Crystal, Symmetry, System, Functional, Result, experiment
Zn₃AuSr₂, "Fmmm, #69", "V_Zn× defect (site 2 of 2), 36-atom supercell", r2SCAN meta-GGA, N(E) within ~0.4 eV of EF 0.594 states/eV per atom, -
epsilon-indium monoselenide, "P-6m2, #187", "atomically thin sheet, 2-layer", HSE06@PBE, theoretical E_gap 1.71 eV, "InSe (P-6m2): optical gap = 2.84 eV (film, 1 layer, 300 K, photoluminescence)"